* Hf2CoPd3Si4 (hafnium cobalt palladium silicide) (space group C222): MACE-MPA-0 (machine-learned potential) volume 15.0 Å³ per atom
* zinc blende InSb (space group F-43m): SevenNet-l3i5 (machine-learned potential) volume 36.7 Å³ per atom; vs expt.: volume 34.12 Å³/atom (diffraction)
* CdZnSSe (space group P3m1), at 2 GPa: DFT-LDA volume 22.0 Å³ per atom
* Ca2AsBr (space group P-6m2): DFT (PBEsol) volume 32.2 Å³ per atom